{"formula": "Sr3ScIrO6", "sg": "R-3c", "xc": "r²SCAN", "ε∞": 4.55, "ionic contribution to the dielectric constant": 8.83, "index of refraction": 2.13, "birefringence δ": 0.266, "electronic zero-frequency reflectivity R(0)": 0.131, "electronic contribution to the polarizability [Å³ per formula unit]": 19.5}
{"formula": "Na2ZnO2", "sg": "P21/c", "xc": "r²SCAN", "ε∞": 3.27, "ionic contribution to the dielectric constant": 5.59, "index of refraction": 1.81, "birefringence δ": 0.037, "electronic zero-frequency reflectivity R(0)": 0.083, "electronic contribution to the polarizability [Å³ per formula unit]": 6.66}
{"formula": "SnSi2As4", "sg": "P-42m", "xc": "HSE06", "ε∞": 13.9, "index of refraction": 3.73, "birefringence δ": 0.238, "electronic zero-frequency reflectivity R(0)": 0.333, "electronic contribution to the polarizability [Å³ per formula unit]": 32.4}
{"formula": "CsTi2Cl7", "sg": "P2/c", "xc": "HSE06", "ε∞": 3.24, "index of refraction": 1.80, "birefringence δ": 0.074, "electronic zero-frequency reflectivity R(0)": 0.082, "electronic contribution to the polarizability [Å³ per formula unit]": 26.4}
{"formula": "BaTi(AsO4)2", "sg": "C2/m", "xc": "HSE06", "ε∞": 3.30, "index of refraction": 1.82, "birefringence δ": 0.053, "electronic zero-frequency reflectivity R(0)": 0.084, "electronic contribution to the polarizability [Å³ per formula unit]": 18.4}
{"formula": "Bi3InS6", "sg": "R3m", "xc": "r2SCAN and r2SCAN+rVV10", "ε∞": 10.5, "ionic contribution to the dielectric constant": 33.8, "index of refraction": 3.23, "birefringence δ": 0.721, "electronic zero-frequency reflectivity R(0)": 0.278, "electronic contribution to the polarizability [Å³ per formula unit]": 45.7}
{"formula": "barium perchlorate (Ba(ClO4)2)", "sg": "Fddd", "xc": "HSE06", "ε∞": 2.48, "index of refraction": 1.57, "birefringence δ": 0.031, "electronic zero-frequency reflectivity R(0)": 0.050, "electronic contribution to the polarizability [Å³ per formula unit]": 12.1}
{"formula": "HgC4N2H4Br2", "sg": "C2/m", "xc": "r2SCAN and r2SCAN+rVV10", "ε∞": 3.71, "ionic contribution to the dielectric constant": 2.83, "index of refraction": 1.93, "birefringence δ": 0.114, "electronic zero-frequency reflectivity R(0)": 0.100, "electronic contribution to the polarizability [Å³ per formula unit]": 20.7}
{"formula": "CrSbO5", "sg": "C2/c", "xc": "HSE06", "ε∞": 4.08, "index of refraction": 2.02, "birefringence δ": 0.176, "electronic zero-frequency reflectivity R(0)": 0.114, "electronic contribution to the polarizability [Å³ per formula unit]": 11.7}
{"formula": "zinc metasilicate (ZnSiO3)", "sg": "Pbca", "measured": "ZnSiO3 (amorphous): refractive index = 1.65 (at 589 nm)", "xc": "r²SCAN", "ε∞": 3.06, "ionic contribution to the dielectric constant": 5.22, "index of refraction": 1.75, "birefringence δ": 0.036, "electronic zero-frequency reflectivity R(0)": 0.074, "electronic contribution to the polarizability [Å³ per formula unit]": 5.38}
{"formula": "Tl2Mn(H2P2O7)2·2H2O", "sg": "P-1", "xc": "HSE06", "ε∞": 2.55, "index of refraction": 1.60, "birefringence δ": 0.039, "electronic zero-frequency reflectivity R(0)": 0.053, "electronic contribution to the polarizability [Å³ per formula unit]": 30.9}
{"formula": "La7Mo7O30", "sg": "R-3", "xc": "PBEsol+U", "ε∞": 5.89, "ionic contribution to the dielectric constant": 23.0, "index of refraction": 2.43, "birefringence δ": 0.192, "electronic zero-frequency reflectivity R(0)": 0.174, "electronic contribution to the polarizability [Å³ per formula unit]": 83.9}
{"formula": "SnV2O7", "sg": "Pa-3", "xc": "r²SCAN", "ε∞": 3.47, "ionic contribution to the dielectric constant": 5.26, "index of refraction": 1.86, "birefringence δ": 0.000, "electronic zero-frequency reflectivity R(0)": 0.091, "electronic contribution to the polarizability [Å³ per formula unit]": 18.2}
{"formula": "WMoS4", "sg": "P-3m1", "xc": "r2SCAN and r2SCAN+rVV10", "ε∞": 11.2, "ionic contribution to the dielectric constant": 0.06, "index of refraction": 3.34, "birefringence δ": 1.371, "electronic zero-frequency reflectivity R(0)": 0.291, "electronic contribution to the polarizability [Å³ per formula unit]": 20.0}
{"formula": "Cs2ZrMo3O12", "sg": "C2/c", "xc": "r²SCAN", "ε∞": 3.02, "ionic contribution to the dielectric constant": 5.20, "index of refraction": 1.74, "birefringence δ": 0.082, "electronic zero-frequency reflectivity R(0)": 0.073, "electronic contribution to the polarizability [Å³ per formula unit]": 34.1}
{"formula": "K2NaMnO4", "sg": "Fddd", "xc": "HSE06", "ε∞": 2.79, "index of refraction": 1.67, "birefringence δ": 0.025, "electronic zero-frequency reflectivity R(0)": 0.063, "electronic contribution to the polarizability [Å³ per formula unit]": 11.1}
{"formula": "cubic tungsten trioxide", "measured": "WO3 (P21/c): electronic permittivity = 5 (300 K), refractive index = 2.3, size of the birefringence = 0.42 (single crystal, 298 K, maximum birefringence, modified Chaulnes method)", "xc": "r²SCAN", "remark": "has imaginary modes", "ε∞": 7.83, "index of refraction": 2.80, "birefringence δ": 0.000, "electronic zero-frequency reflectivity R(0)": 0.224, "electronic contribution to the polarizability [Å³ per formula unit]": 9.08, "highest polar longitudinal optical phonon frequency [cm⁻¹]": 929}
{"formula": "germanium nitride (Ge3N4)", "sg": "P31c", "measured": "Ge3N4 (Fd-3m): refractive index = 2.4 (Brillouin scattering combined with laser ultrasonics)", "xc": "r²SCAN", "ε∞": 4.78, "ionic contribution to the dielectric constant": 4.38, "index of refraction": 2.19, "birefringence δ": 0.011, "electronic zero-frequency reflectivity R(0)": 0.139, "electronic contribution to the polarizability [Å³ per formula unit]": 11.6}
{"formula": "MnFeF5·2H2O", "sg": "Imma", "xc": "HSE06", "ε∞": 2.37, "index of refraction": 1.54, "birefringence δ": 0.042, "electronic zero-frequency reflectivity R(0)": 0.045, "electronic contribution to the polarizability [Å³ per formula unit]": 10.3}
{"formula": "Ca2CoSbO6", "sg": "P21/c", "xc": "HSE06", "ε∞": 4.55, "index of refraction": 2.13, "birefringence δ": 0.085, "electronic zero-frequency reflectivity R(0)": 0.131, "electronic contribution to the polarizability [Å³ per formula unit]": 15.0}
{"formula": "Ba2MgBiAs", "sg": "Cmc21", "xc": "r2SCAN and r2SCAN+rVV10", "ε∞": 9.25, "ionic contribution to the dielectric constant": 6.79, "index of refraction": 3.04, "birefringence δ": 0.095, "electronic zero-frequency reflectivity R(0)": 0.255, "electronic contribution to the polarizability [Å³ per formula unit]": 31.5}
{"formula": "calcium peroxide (CaO2)", "sg": "I4/mmm", "measured": "refractive index = 1.895 (tetragonal, at 589 nm)", "xc": "HSE06", "ε∞": 3.02, "index of refraction": 1.74, "birefringence δ": 0.071, "electronic zero-frequency reflectivity R(0)": 0.072, "electronic contribution to the polarizability [Å³ per formula unit]": 3.45}
{"formula": "CuCoGaO4", "sg": "Imma", "xc": "r2SCAN+U and HSE06", "ε∞": 6.94, "ionic contribution to the dielectric constant": 5.39, "index of refraction": 2.63, "birefringence δ": 0.236, "electronic zero-frequency reflectivity R(0)": 0.202, "electronic contribution to the polarizability [Å³ per formula unit]": 11.4}
{"formula": "ScTaNbO6", "sg": "P42nm", "xc": "HSE06", "ε∞": 5.00, "index of refraction": 2.24, "birefringence δ": 0.121, "electronic zero-frequency reflectivity R(0)": 0.146, "electronic contribution to the polarizability [Å³ per formula unit]": 14.6}